| crystal | symmetry | system | method | remark | result | measured |
|---|---|---|---|---|---|---|
| orthorhombic LaInGaSn | Pmmm | - | SCAN+rVV10 | doubtful: it includes the strain energy of another functional's geometry | formation energy -0.6 eV/atom | - |
| AgCu2SbTe4 | I-42m | - | PET-MAD-S 1.6 (machine-learned potential) | - | formation energy -0.1 eV/atom | - |
| monoclinic WMoSiGe3 | Cm | - | r2SCAN | - | dimensionless electron–phonon coupling λel-ph 0.115; electron MFP at 300 K 24.66 nm | - |
| rhombohedral KNbO3 | R3m | +1% biaxial strain in the (10-10) plane, other dimensions held | PBEsol | - | average of the two in-plane principal stresses (tension taken as positive) 2.858 GPa | - |
| quaternary Heusler VFeCoSi | - | - | BEEF-vdW | - | electronic DOS in a window of about ±0.2 eV centered on the Fermi energy 0.488 states/eV per atom; mean Fermi velocity ⟨vF⟩ 1.890 10⁵ m/s; spin polarisation in the vicinity of the Fermi level 85.89 %; highest spin magnetic moment among all atomic sites 1.089 μ_B | - |
| tetragonal Sr2GeTe2F2 | P-4m2 | - | PBEsol+SOC | - | lowest ω_opt(Γ) (< 0 if imaginary) 36.30 1/cm | - |
| orthorhombic BeMgCd2Te2Se2 | Cmm2 | - | AM05 | - | average volume per atom 28 A^3/atom | - |
| monoclinic Sr2ZnAsBi | P2_1/m | using the Sr2ZnPBi cell parameters | HSE06 | - | calculated energy band gap 0.7 eV | - |
| L10 VRh | - | - | PBEsol | - | average volume per atom 13 A^3/atom | volume = 13.58 Å³/atom (diffraction) |
| Sr3CaSiGeO8 | C2 | - | HISS | - | average electron effective mass 0.44 m_0 | - |
| orthorhombic W2Al2S7O | Imm2 | - | PBEsol | - | Γ-point frequency of the computational cell's topmost phonon branch 649.8 1/cm | - |
| tetragonal InHf2Ti | P4/mmm | - | r2SCAN | - | electronic DOS in a window of about ±0.2 eV centered on the Fermi energy 0.956 states/eV per atom; mean Fermi velocity ⟨vF⟩ 2.916 10⁵ m/s | - |